Task: estimate the r2SCAN meta-GGA result for trigonal MoRuPdO6 (space group P312, no. 149).
Answer: maximum magnetic moment on an individual atom 0.80 μB, μ0M 0.00 T and magnitude of the spin polarization at the Fermi level 100 %

Q: What does r2SCAN meta-GGA give for the rhombohedral Co15Cr2Sm2 (10-11) surface (space group R-3m, no. 166)?
A: The surface energy per unit area is 1.71 J/m².

Q: What does r2SCAN meta-GGA give for monoclinic NbIn2Zn2N5 (space group P21, no. 4)?
A: The enthalpy of formation is -0.40 eV/atom.

Q: What does r2SCAN meta-GGA give for Mn2FeF6 (space group P42/mnm)?
A: The ρ is 4.08 g/cm^3, the energy above the convex hull of competing phases is 2 meV/atom and the cohesive energy Ec is 4.54 eV/atom.

Task: estimate the r2SCAN meta-GGA result for tetragonal Pd13Co2Ti5 (space group P4/m, no. 83).
Answer: atomic volume 14.4 Å^3/atom

Q: What does r2SCAN meta-GGA give for Hf2Mn3Al (space group P63/mmc)?
A: The ρ is 9.34 g/cm^3, the energy above the convex hull of competing phases is 2 meV/atom, the cohesive energy Ec is 4.62 eV/atom and the electronic DOS g(EF) is 0.65 per eV per atom.

Task: estimate the r2SCAN+rVV10 result for the trigonal MnCr2 (01-11) surface (space group P-3m1, no. 164).
Answer: electron work function 4.80 eV

Q: What does r2SCAN+rVV10 give for α-PbO2-type SnO2?
A: The ρ is 7.08 g/cm^3 and the cohesive energy Ec is 4.99 eV/atom.
Measurements on SnO2 (P42/mnm) find a cohesive energy of 1381.1 kJ/mol, or 4.7714 eV per atom (enthalpy of atomisation at 298.15 K). Measurements on SnO2 (cassiterite, P42/mnm) find a density of 6.99 g/cm³ (gem-quality mineral).

Q: What does r2SCAN meta-GGA give for Sr5V6O18 (space group C2/m) (remark: the magnetic order is undecided)?
A: The maximum magnetic moment on an individual atom is 0.59 μB, the μ0M is 0.00 T, the magnitude of the spin polarization at the Fermi level is 0.00 % and the E(lowest non-FM order) − E(FM) is -3 meV per magnetic atom.

Task: estimate the r2SCAN meta-GGA result for the hexagonal Ni3ScH (11-20) surface (space group P63/mmc, no. 194) (spin-unpolarized).
Answer: electron work function 3.64 eV

Task: estimate the r2SCAN+rVV10 result for monoclinic VSCl (space group C2/m, no. 12).
Answer: atomic volume 19.8 Å^3/atom

Q: What does r2SCAN meta-GGA give for cubic CoMnTi2 (space group Fm-3m, no. 225)?
A: The shear elastic modulus is 98 GPa and the Young's modulus E is 249 GPa.

Task: estimate the r2SCAN meta-GGA result for the tetragonal IrFe4 (321) surface (space group I4/m, no. 87).
Answer: surface energy per unit area 2.78 J/m²

Task: estimate the r2SCAN meta-GGA result for cubic FeAs3 (space group Im-3, no. 204).
Answer: atomic volume 17.9 Å^3/atom

Task: estimate the r2SCAN meta-GGA result for triclinic Zr3MnN5 (space group P1, no. 1).
Answer: ρ 5.77 g/cm^3, energy above the convex hull of competing phases 84 meV/atom and cohesive energy Ec 6.37 eV/atom

Q: What does r2SCAN+rVV10 give for monoclinic FeTe2 (space group C2/m, no. 12)?
A: The atomic volume is 24.1 Å^3/atom.
When FeTe2 (Pnnm) is measured, the volume is 21.44 Å³/atom (diffraction).

Task: estimate the r2SCAN+rVV10 result for triclinic WNi2O5 (space group P-1, no. 2).
Answer: maximum magnetic moment on an individual atom 1.62 μB, μ0M 0.00 T and E(lowest non-FM order) − E(FM) -25 meV per magnetic atom

Task: estimate the r2SCAN meta-GGA result for monoclinic Sc5C3As (space group C2/m, no. 12).
Answer: ρ 4.00 g/cm^3, energy above the convex hull of competing phases 13 meV/atom, cohesive energy Ec 5.95 eV/atom and electronic DOS g(EF) 0.12 per eV per atom

Q: What does G0W0@r2SCAN (with r2SCAN's spin-orbit coupling added) give for cubic NbAgO3 (space group Pm-3m, no. 221)?
A: The calculated lowest direct energy gap at the G0W0 level including spin–orbit interaction is 3.02 eV and the calculated difference between the direct and fundamental band gaps (G0W0+SOC) is 0.34 eV.

Task: estimate the r2SCAN+rVV10 result for the hexagonal BiBeLi (10-10) surface (space group P63mc, no. 186).
Answer: surface energy per unit area 0.70 J/m²

Task: estimate the r2SCAN+rVV10 result for Ag7Sb (space group P4/mmm).
Answer: atomic volume 17.9 Å^3/atom

Q: What does r2SCAN+rVV10 give for the tetragonal AlMn2AgTe4 (110) surface (space group I-42m, no. 121)?
A: The surface energy per unit area is 0.48 J/m².

Q: What does r2SCAN meta-GGA give for tetragonal PdFe3MnB4 (space group P42mc, no. 105)?
A: The maximum magnetic moment on an individual atom is 2.90 μB, the μ0M is 0.00 T, the magnitude of the spin polarization at the Fermi level is 0.00 % and the E(lowest non-FM order) − E(FM) is -29 meV per magnetic atom.

Q: What does r2SCAN meta-GGA give for Co4Ni3Pd (space group P4/mmm)?
A: The bulk modulus K is 213 GPa.

Q: What does r2SCAN meta-GGA give for the tetragonal Ga8Co3Mn (210) surface (space group P4/mmm, no. 123)?
A: The surface energy per unit area is 1.43 J/m².

Q: What does r2SCAN+U give for Na3CoO4 (space group Pmn21)?
A: The calculated minimum direct band gap is 0.93 eV.

Task: estimate the HSE06 hybrid DFT result for Ca3NbO5 (space group P21/c).
Answer: enthalpy of formation -2.90 eV/atom

Q: What does r2SCAN meta-GGA give for orthorhombic Ca2OTe (space group Cmcm, no. 63)?
A: The calculated minimum direct band gap is 1.92 eV.

Q: What does r2SCAN+U give for orthorhombic HfNi2O5 (space group Pbam, no. 55)?
A: The energy above the convex hull of competing phases is 81 meV/atom.

Q: What does r2SCAN meta-GGA give for monoclinic RuBaO4 (space group P21/c, no. 14)?
A: The enthalpy of formation is -1.81 eV/atom.

Q: What does r2SCAN+rVV10 give for Al3Si4Sb3 (space group Pc)?
A: The atomic volume is 25.9 Å^3/atom.

Task: estimate the r2SCAN meta-GGA result for Mn5Si2B (space group I4/mcm).
Answer: ρ 6.17 g/cm^3, cohesive energy Ec 4.25 eV/atom and electronic DOS g(EF) 0.588 per eV per atom